Calculated properties

Sc2GaN3 [Immm], on the lattice of Sc2InN3 by DFT-LDA → calculated minimum direct band gap 1.529 eV
gallium antimonide-I, at 4 GPa by WC → calculated minimum direct band gap 0.439 eV; vs expt.: GaSb (F-43m) at ambient pressure: band gap = 0.67 eV (298 K)
CaMg2N2 (calcium magnesium nitride) [P-3m1] by DFT (PBEsol) → calculated minimum direct band gap 2.149 eV; vs expt.: band gap = 3.25 eV (powder, optical reflectance)
CaZn2As2 [P-3m1], on the lattice of CaZn2P2 by DFT (PBEsol) → calculated minimum direct band gap 0.819 eV
TlYS2 [R-3m] by HSE06@PBE → calculated minimum direct band gap 3.307 eV
RbO3Cl [R3m] by r2SCAN meta-GGA → calculated minimum direct band gap 5.734 eV
ordered Ge0.25Si0.75 [P3m1], -1% uniaxial strain along [0001] by HSE06@PBE → calculated minimum direct band gap 1.227 eV
MgZnSSe [P3m1] by GLLB-SC → calculated minimum direct band gap 3.159 eV
rock-salt LiCl [Fm-3m], +2.4% biaxial strain in the (001) plane by GW (G0W0 from LDA) → calculated minimum direct band gap 8.972 eV; vs expt.: unstrained LiCl (rock salt, Fm-3m): band gap = 9.4 eV (mostly low-temperature values)
antifluorite beryllium carbide, at 15 GPa by DFT (PBE) → calculated minimum direct band gap 4.282 eV
cubic cadmium telluride, -1% uniaxial strain along [111] by GW (G0W0 from PBE) → calculated minimum direct band gap 1.353 eV; vs expt.: unstrained CdTe (F-43m): band gap = 1.49 eV (300 K)
MgZn2Se3 [I-4m2] by DFT (PBEsol) → calculated minimum direct band gap 1.574 eV